## Na2ZnGeO4 (C2/m), (010) surface, 7.6 Å film
PBE results
mean distance to the nearest neighbour: 1.994 Å
distance between the film's outermost nuclei: 6.824 Å
shortest distance between two atoms: 1.738 Å

## CdCl2 (R-3m), sheet, 2 layers
PBEsol+D3(BJ) results
calculated smallest direct gap: 3.970 eV
measured: bulk CdCl2 (R-3m): band gap = 6.4 eV (single crystal, near-normal-incidence reflectance)